DFT results

compound  space group  case  method  remark  result  experiment
LaLu₂O₆Y  Pm  -2% axial strain in the [100] direction  GGA-PBEsol  -  energy relative to the unstrained cell 2.259 meV/atom; uniaxial stress, positive in tension -2.461 GPa  -
SnMoSe4  P3m1  -  vdW-DF  -  energy of formation -0.26 eV per atom  -
layered hexagonal aluminium nitride  -  -  rSCAN  -  volume 9.7 Å³ per atom  AlN (P63mc): volume = 10.43 Å³/atom (diffraction)
rock-salt nickelous oxide  -  (001) biaxial strain, ε∥ = +2.4%, ε⊥ = 0  rigid-ion Morse (force field)  not the ground state  energy relative to the unstrained cell 13.68 meV/atom; mean in-plane stress, positive in tension 9.168 GPa  -
AlBrCuI₃  Cm  -  PBE+D3(BJ)  -  volume 29.4 Å³ per atom  -
bismuth sulphide  R-3m  uniaxial [11-20] strain of +2%, laterally clamped  PBEsol+D3(BJ)  -  energy relative to the unstrained cell 3.268 meV/atom; uniaxial stress, positive in tension 2.113 GPa  -
Mg4GeSiO8  F-43m  -  PBE0  -  theoretical smallest direct gap 6.604 eV  -
AlBP₂  P3m1  -  GGA-PBEsol  -  density of states within about 0.2 eV of the Fermi level 0.298 states/eV per atom  -
manganese aluminum  Pm-3m  -  GGA-PBEsol  -  density 5.466 g/cm³; mean distance to the nearest neighbour 2.528 Å; lattice constant a 2.920 Å; mean distance from the Al site to its 8 nearest neighbours 2.528 Å  a = 2.98 Å (CsCl type); MnAl (τ (L1_0), P4/mmm): density = 5.2 g/cm³
MoS₃SeV  P3m1  ε_biax = -3.6% in the (0001) plane  WC  -  net moment 0.00 μB per atom  -
Br₂I₂InLi  P2/m  ε_biax = -1% in the (100) plane  HSE06@PBE  -  theoretical smallest direct gap 2.515 eV  -
Al₂BrSb  Cm  -  HSE06@PBE  -  theoretical smallest direct gap 0.740 eV  -
MoS₃SeW  P3m1  ε_biax = +2% in the (0001) plane  rev-vdW-DF2  -  theoretical smallest direct gap 1.337 eV  -
HfPtSe₄  P2/m  -  rev-vdW-DF2  -  volume 23.2 Å³ per atom  -
TaVO5  P21/m  at 20 GPa  GGA-PBEsol  -  volume 11.7 Å³ per atom  TaVO5 (Pnma) at ambient pressure: volume = 16.19 Å³/atom (diffraction)
Fe2RuPd  Pmmm  -  PET-OMat-S (machine-learned potential)  -  shear modulus (Hill average) 88.91 GPa; Young's modulus (Hill average) 214.0 GPa; Poisson's ratio (Hill average) 0.203; longitudinal speed of sound in a polycrystal 4.864 km/s; transverse speed of sound in a polycrystal 2.968 km/s; elastic Debye temperature 413.7 K  -